Formula & Space group & Case & expt. & Functional & Remark & Result \\
\hline
LaB6 & Pm-3m & (111) surface, 11.9 Å film & work function = 2.8 eV (single crystal, (111) face, 300 K, field-emission retarding potential) & DFT (PBEsol) & - & work function 4.05 eV \\
Al5InSb6 (aluminum indium antimonide) & No. 157 & (10-10) face, slab thickness = 6.5 Å & - & DFT-LDA & - & mean distance to the nearest neighbour 2.648 Å; distance between the film's outermost nuclei 5.059 Å; shortest distance between two atoms 2.614 Å \\
Ga4N3Cl3 & No. 8 & two-dimensional (2D) nanosheet, 1L & - & DFT-LDA & doubtful & ionization potential 6.90 eV \\
Ga2AlAs2Sb & No. 1 & neutral Ga vacancy (site 3 of 4), vs. pure elements, 24 atoms/cell & - & DFT (PBE) & doubtful & defect formation energy 2.71 eV \\
Hf2V2CN3 & No. 12 & (010) face, slab thickness = 6.1 Å & - & DFT (PBEsol) & - & mean distance to the nearest neighbour 2.021 Å; distance between the film's outermost nuclei 4.746 Å; shortest distance between two atoms 1.921 Å \\
GdCl3 & P63/m & (0001) surface, 4.0 Å film & - & revPBE & doubtful: it includes the strain energy of another functional's geometry & surface energy -0.15 J/m² \\
Ag-Sc compound AgSc & - & (110)-oriented slab, approximately 7 Å thick, with La on the outermost Sc sites & - & DFT (PBE) & - & computed band gap 0.00 eV \\
aluminum niobate (AlNbO4) & No. 30 & neutral O self-interstitial, 48-site supercell & - & HSE06@PBE & - & computed widest gap near the Fermi level 5.098 eV; computed gap between filled and empty levels 5.098 eV \\
TiMoN2 (titanium molybdenum nitride) & No. 164 & neutral B interstitial, 36-site supercell & - & DFT (PBEsol) & - & largest shift of a host atom 0.111 Å \\
orthorhombic palladium monosilicide & - & (100) face, slab thickness = 13.9 Å & - & WC & doubtful: it includes the strain energy of another functional's geometry & surface energy 1.89 J/m² \\
Cu-Ru compound CuRu3 & No. 221 & (111) face, slab thickness = 6.5 Å & - & vdW-DF-cx & doubtful & work function 4.99 eV \\
Al2O3 & R-3 & Sn substituting for Al (site 1 of 3), 1 in 16 & - & DFT-LDA & - & substitution energy 7.52 eV \\
vanadium dioxide(R) & - & - & - & vdW-DF & - & density of states within about 0.2 eV of the Fermi level 0.548 states/eV per atom; spin polarisation near the Fermi level 99.80 %; largest spin moment on one atom 1.069 μB \\
Ga2SeS & P3m1 & sheet, 2 layers & - & r2SCAN+D4 & - & computed smallest direct gap 2.241 eV \\
Th2Ag & - & (101) film, about 9 Å thick, with Au for the outermost Ag & - & DFT (PBEsol) & - & work function 3.39 eV \\
Ca2PdCd & - & (010) film, about 8 Å thick (on the ordered crystal's own axes), with Sr for the outermost Ca & - & DFT (PBE) & - & computed band gap 0.00 eV \\